r2SCAN meta-GGA run on SnSi4C5 in R3m finished: formation energy = 0.0 eV/atom
DFT (PBEsol) run on CoCu in Pmmn finished: volume = 11 Å³/atom
r²SCAN+D3(BJ) run on Sc2AlGaSiO8 in Cm finished: calculated band gap = 4.2 eV
PET-OMat-S (machine-learned potential) run on α-quartz-type ferric phosphate, ε_biax = -0.5% in the (11-20) plane (remark: not the ground state) finished: volume = 15 Å³/atom [experiment: unstrained FePO4 (P3121): volume = 13.73 Å³/atom (diffraction)]